[rVV10] rhombohedral ZnSiS3 (space group R-3): computed direct gap E_g,dir = 1.740 eV
[WC] wolframite-type magnesium molybdate, ε_biax = -1.2% in the (001) plane: computed direct gap E_g,dir = 2.560 eV; vs observed: unstrained MgMoO4 (C2/m): band gap 4.97 eV (single crystal, optical absorption edge)
[DFT-HSE06] tetragonal Lu2WO6 (space group I-42m): computed direct gap E_g,dir = 5.883 eV
[DFT-HSE06] KLiTe (space group P4/nmm): computed direct gap E_g,dir = 3.265 eV
[HISS] monoclinic Cs4AuCuAs2 (space group C2/m), uniaxial strain ∥ [100]: -1.5%: computed direct gap E_g,dir = 1.907 eV
[DFT-HSE06] tetragonal BeZn3Se4 (space group I-42m): computed direct gap E_g,dir = 2.911 eV
[HSEsol] rhombohedral Lu6TeO12 (space group R-3), at the lattice parameters of Y6TeO12: computed direct gap E_g,dir = 4.687 eV
[DFT-HSE06] monoclinic In3SiCN3 (space group Pm), at the lattice parameters of Ga3SiCN3: computed direct gap E_g,dir = 2.999 eV
[DFT-HSE06] Au2SiS3 (space group Cmc21): computed direct gap E_g,dir = 2.533 eV
[DFT-HSE06] tetragonal Rb2AuH5 (space group I4mm), ε_biax = +1.2% in the (001) plane: computed direct gap E_g,dir = 2.602 eV, ΔE vs. the undeformed cell = 0.392 meV/atom, average of the two in-plane principal stresses (tension taken as positive) = 0.255 GPa
[HISS] tetragonal titanium disulphide (space group P42/mnm) (remark: doubtful): computed direct gap E_g,dir = 0.695 eV
[r²SCAN+D3(BJ)] BeGaAlSe4 (space group I-4), +0.8% biaxial strain in the (001) plane: computed direct gap E_g,dir = 2.345 eV
[r²SCAN+D3(BJ)] rhombohedral ZrOHI (space group R-3m), P = 2 GPa: computed direct gap E_g,dir = 2.572 eV
[r²SCANh+SOC] SrCa3Te2S2 (space group Cmmm): computed direct gap E_g,dir = 2.621 eV
[DD-RSH-CAM] trigonal MgZn5S3Se3 (space group P3m1), ε_biax = +1.2% in the (0001) plane: computed direct gap E_g,dir = 3.400 eV
[DD-RSH-CAM] tetragonal carborundum (space group P42/mnm): computed direct gap E_g,dir = 4.048 eV; vs observed: SiC (cubic, F-43m): smallest direct gap 6.0 eV (300 K)
[DFT-HSE06] MgHfSiO5 (space group Cc): computed direct gap E_g,dir = 6.242 eV
[HISS+SOC] AgAsSnS4 (space group Imma): computed direct gap E_g,dir = 1.744 eV
[HSE12s] tetragonal CaHgF4 (space group P4/mmm): computed direct gap E_g,dir = 4.900 eV, median energy of optical transitions = 13.95 eV
[DFT-HSE06] tetragonal HgCd2S2Se (space group I-4m2): computed direct gap E_g,dir = 1.286 eV
[DFT-PBEsol] monoclinic CaAg2SiSTe3 (space group Cm): computed direct gap E_g,dir = 1.213 eV
[DFT-HSE06] trigonal YAgSe2 (space group P3m1), at the lattice parameters of YAgS2: computed direct gap E_g,dir = 2.893 eV
[GLLB-SC] SnZrCl6 (space group R-3), +1.6% uniaxial strain along [0001], other dimensions held: computed direct gap E_g,dir = 4.058 eV
[GLLB-SC] tetragonal B2PAs (space group P-4m2), +1.5% (100) biaxial strain, out-of-plane dimension fixed: computed direct gap E_g,dir = 1.719 eV
[r²SCAN0] tetragonal FrGaO2 (space group I-42d): computed direct gap E_g,dir = 5.893 eV
[HSEsol] CaBe2PAs (space group I4mm), on the lattice of SrBe2PAs: computed direct gap E_g,dir = 1.442 eV
[B3PW91] tetragonal NaCa2SbO (space group P4/mmm): computed direct gap E_g,dir = 1.834 eV
[SCAN] zinc-blende ZnS: computed direct gap E_g,dir = 2.656 eV; vs observed: band gap 3.6 eV (sphalerite)
[evGW0@r²SCAN] tetragonal MgCdZn2Te4 (space group P-42m): computed direct gap E_g,dir = 2.502 eV
[SCAN+rVV10] tetragonal Ga2AlBSb4 (space group P-42m) (remark: doubtful: the gap is so narrow that the bands may be crossed or inverted): computed direct gap E_g,dir = 0.360 eV
[optB88-vdW] monoclinic MgCdHg2S4 (space group Cm): computed direct gap E_g,dir = 0.459 eV
[DFT-HSE06] tetragonal BNT (space group P4mm): computed direct gap E_g,dir = 4.304 eV; vs observed: Na0.5Bi0.5TiO3 (alloy, R3c): optical gap 3.03 eV (ceramic, direct-gap Tauc extrapolation, UV-visible Tauc plot)